DFT results

According to HSE, ReNaN2 (#194) has a calculated electronic band gap of 0.70 eV.

According to HSE, TaCrEu2O6 (#225) has a calculated electronic band gap of 1.53 eV.

At the r2SCAN+U level, FeKRb2F5 (#56) shows a calculated electronic band gap of 2.87 eV.

According to r²SCAN, Zn2Np (#191) has a calculated electronic band gap of 0.00 eV.

At the an optimally tuned hybrid level, LiBO2 (I-42d) shows a calculated electronic band gap of 11.13 eV. Experiment gives LiBO2 (P21/c) an optical gap of 7.56 eV (vacuum-UV transmission cutoff).

At the HSE level, barium monoxide (#187) shows a calculated electronic band gap of 3.48 eV. When BaO (rocksalt, Fm-3m) is measured, the band gap is 4.0 eV.

At the HSEsol level, ordered Sr0.25Ca0.75S (#221) shows a calculated electronic band gap of 3.24 eV.

According to r²SCAN, ordered Rb0.5K0.5O (#59) has a calculated electronic band gap of 2.48 eV.

At the r²SCAN level, OsCoSbO6 (#102) shows a calculated electronic band gap of 0.00 eV.

According to r²SCAN, Th5OsAs4 (P4/nmm) has a calculated electronic band gap of 0.00 eV.

At the HSE level, PdRb2I5 (#12) shows a calculated electronic band gap of 0.30 eV.

According to HSE, Li4HfO4 (Cmcm) has a calculated electronic band gap of 6.04 eV.